Task: estimate the DFT-LDA result for HgTm (#221) (remark: without LO-TO splitting).
Answer: top zone-centre optical mode 92 1/cm

Q: What does rev-vdW-DF2 give for 1T-PtSe<sub>2</sub> (#164) (remark: without LO-TO splitting)?
A: The top zone-centre optical mode is 218 1/cm.

Task: estimate the PET-MAD-S 1.6 (machine-learned potential) result for anti-CdCl2-type Cs<sub>2</sub>O (remark: doubtful: it relaxed to a cell whose proportions differ from the given one's by over 8%; without LO-TO splitting).
Answer: top zone-centre optical mode 259 1/cm

Q: What does DFT (PBEsol) give for Mg2PdZn (P4/mmm) (+1% uniaxial strain along [001]) (remark: without LO-TO splitting)?
A: The top zone-centre optical mode is 292 1/cm.

Task: estimate the DFT (PBE) result for In<sub>4</sub>P<sub>2</sub>AsSb (#38) (remark: without LO-TO splitting).
Answer: top zone-centre optical mode 283 1/cm

Q: What does r2SCAN meta-GGA give for PtLaSb (#187) (remark: without LO-TO splitting)?
A: The top zone-centre optical mode is 184 1/cm.

Task: estimate the DFT (PBE) result for CuO (P42/mmc) (remark: without LO-TO splitting).
Answer: top zone-centre optical mode 517 1/cm
Measurements on CuO (monoclinic tenorite, C2/c) find a highest zone-centre phonon of 633.5 cm⁻¹ (powder, in situ Raman).

Q: What does PET-OMat-S+D3(BJ) (machine-learned potential) give for Cd4SSeTe2 (P-42m) (remark: without LO-TO splitting)?
A: The top zone-centre optical mode is 243 1/cm.

Task: estimate the rVV10 result for rocksalt ThN (#225) (remark: without LO-TO splitting).
Answer: top zone-centre optical mode 346 1/cm

Task: estimate the SevenNet-0+D3(BJ) (machine-learned potential) result for AlSc<sub>3</sub>N<sub>4</sub> (#215) (remark: without LO-TO splitting).
Answer: top zone-centre optical mode 688 1/cm

Q: What does PET-MAD-S 1.6 (machine-learned potential) give for Ti2CSn MAX phase (P63/mmc) (+0.8% biaxial strain in the (0001) plane) (remark: without LO-TO splitting)?
A: The top zone-centre optical mode is 559 1/cm.

Q: What does RPBE give for Cu<sub>2</sub>Ni (#225) (remark: without LO-TO splitting)?
A: The top zone-centre optical mode is 241 1/cm.

Task: estimate the PET-MAD-S 1.6 (machine-learned potential) result for PbSe (Fm-3m) (on the lattice of PbS) (remark: without LO-TO splitting).
Answer: top zone-centre optical mode 84 1/cm
In experiments on unstrained PbSe (Fm-3m), the zone-centre TO phonon is 44 cm⁻¹ (300 K).

Q: What does WC give for wurtzite AlP (#186) (remark: without LO-TO splitting)?
A: The top zone-centre optical mode is 439 1/cm.

Q: What does PET-OMat-S (machine-learned potential) give for RbB<sub>2</sub>C<sub>6</sub> (#38) (remark: without LO-TO splitting)?
A: The top zone-centre optical mode is 1335 1/cm.

Q: What does SevenNet-0 (machine-learned potential) give for TiHfIn<sub>2</sub>Si<sub>2</sub> (#164) (remark: without LO-TO splitting)?
A: The top zone-centre optical mode is 221 1/cm.

Q: What does DFT-LDA give for SnGe2S3 (P3m1) (remark: without LO-TO splitting)?
A: The top zone-centre optical mode is 262 1/cm.

Task: estimate the PET-OMAD-S (machine-learned potential) result for SnSi<sub>3</sub> (#115) (remark: without LO-TO splitting).
Answer: top zone-centre optical mode 453 1/cm

Task: estimate the DFT (PBEsol) result for ordered InGa₀.₅Al₀.₅O₃ (R3, #146) (remark: without LO-TO splitting).
Answer: top zone-centre optical mode 652 1/cm

Task: estimate the vdW-DF result for anatase HfO<sub>2</sub> (ε<sub>biax</sub> = +1% in the (001) plane) (remark: without LO-TO splitting).
Answer: top zone-centre optical mode 606 1/cm
In experiments on unstrained HfO2 (P21/c), the highest zone-centre phonon is 773 cm⁻¹ (Raman scattering).

Q: What does r2SCAN meta-GGA give for MoSi2-type Au<sub>2</sub>Al (remark: without LO-TO splitting)?
A: The top zone-centre optical mode is 194 1/cm.

Task: estimate the DFT-LDA result for SrSi<sub>2</sub> (#164) (remark: without LO-TO splitting).
Answer: top zone-centre optical mode 423 1/cm

Task: estimate the MACE-MPA-0 (machine-learned potential) result for ZnCdMgO<sub>3</sub> (#156) (remark: without LO-TO splitting).
Answer: top zone-centre optical mode 517 1/cm

Task: estimate the PET-OMat-S (machine-learned potential) result for Al<sub>4</sub>Ba (#139) (P = 4 GPa) (remark: without LO-TO splitting).
Answer: top zone-centre optical mode 345 1/cm

Q: What does PBE+D3(BJ) give for PbCdS<sub>2</sub> (#160) (remark: without LO-TO splitting)?
A: The top zone-centre optical mode is 277 1/cm.

Q: What does DFT (PBEsol) give for NbTiBa<sub>2</sub>O<sub>6</sub> (#123) (remark: without LO-TO splitting)?
A: The top zone-centre optical mode is 597 1/cm.

Q: What does DFT (PBEsol) give for ThRh2Si2 (I4/mmm) (remark: without LO-TO splitting)?
A: The top zone-centre optical mode is 415 1/cm.

Task: estimate the SevenNet-0 (machine-learned potential) result for wurtzite InAs (ε<sub>biax</sub> = +0.5% in the (0001) plane) (remark: without LO-TO splitting).
Answer: top zone-centre optical mode 188 1/cm
Experimentally, InAs (P63mc) has a highest zone-centre phonon of 217.2 cm⁻¹ (nanostructure, 78 K, Raman scattering).

Q: What does DFT-LDA give for 4H-Ge (#194) (ε<sub>biax</sub> = +1.5% in the (0001) plane) (remark: without LO-TO splitting)?
A: The top zone-centre optical mode is 277 1/cm.
Measurements on unstrained Ge (Fd-3m) find a highest zone-centre phonon of 301 cm⁻¹ (Raman spectroscopy).

Q: What does r²SCAN+D3(BJ)-ATM give for NaH (Fm-3m) (remark: without LO-TO splitting)?
A: The top zone-centre optical mode is 567 1/cm.
Experimentally, it has a highest zone-centre phonon of 500.3 cm⁻¹ (powder, zone-centre TO phonon).

Task: estimate the rigid-ion Morse (force field) result for SnAl<sub>2</sub>SrO<sub>6</sub> (#123) (remark: without LO-TO splitting).
Answer: top zone-centre optical mode 849 1/cm

Task: estimate the PET-OMat-S (machine-learned potential) result for Ni<sub>3</sub>Co<sub>4</sub>Fe (#115) (remark: without LO-TO splitting).
Answer: top zone-centre optical mode 263 1/cm